Calculated properties

At the HSE06 hybrid DFT level, Pd3Si4 (R-3m, rhombohedral) shows a density of states within about 0.2 eV of the Fermi level of 0.248 states/eV per atom.
According to PET-OMat-S (machine-learned potential), PbHgSe2 (P-4m2, tetragonal) has a formation energy of -0.28 eV per atom.
According to HSE06 hybrid DFT, Al2Ga2PSb3 (P1, triclinic) (P1 order with 50% unlike pairs) has a volume of 26.6 Å³ per atom.
At the r2SCAN meta-GGA level, LaMnPdSb2 (P4/nmm) shows a net magnetic moment of 0.80 μB per atom.
At the r2SCAN+D3(BJ) level, Sn3NbSe7Te (P3m1, trigonal) shows a density of states within about 0.4 eV of the Fermi level of 0.509 states/eV per atom.
At the r2SCAN meta-GGA level, Fe2AlB2 (Cmmm) (+1.8% shear strain between [100] and [001]) shows a net magnetic moment of 0.60 μB per atom. Experiment gives unstrained Fe2AlB2 (orthorhombic Fe2AlB2 type, Cmmm) a saturation moment per atom of 0.5 μB (powder, SQUID magnetometry).
At the DFT (PBEsol) level, Al5PdFe4 (P4/mmm, tetragonal) shows a formation energy of -0.48 eV per atom.
According to HSE06 hybrid DFT, In4AuAg (P-6m2, hexagonal) (remark: doubtful) has a density of states within about 0.4 eV of the Fermi level of 0.274 states/eV per atom.